Simulation summary

tetragonal Tm4RuCd3 [P4/mmm] / DFT-r2SCAN / density: 10.03 g/cm³ / energy above competing phases: 9 meV/atom / states at Fermi level: 0.56 per eV per atom
Mg2Ti3O8 [P63mc] / r2SCAN+rVV10 / formation energy: -3.28 eV per atom
monoclinic Ti5N4 [C2/m] / DFT-r2SCAN / magnetic moment: 0.00 μB per atom
tetragonal NaAcS2 [I41/amd] / DFT-r2SCAN / magnetic moment: 0.00 μB per atom
orthorhombic La4Ru [Pbcm] / DFT-r2SCAN / volume: 33.2 Å³ per atom
triclinic MnIn8(PF6)7F6 [P1] / DFT-r2SCAN / bulk modulus: 14 GPa
CsGaS2-mC16 [C2/c] / DFT-r2SCAN / volume: 31.6 Å³ per atom; vs measured: volume 30.83 Å³/atom (diffraction)
orthorhombic Zr2S3 (013) surface [Fddd] / DFT-r2SCAN / surface energy: 0.58 J/m²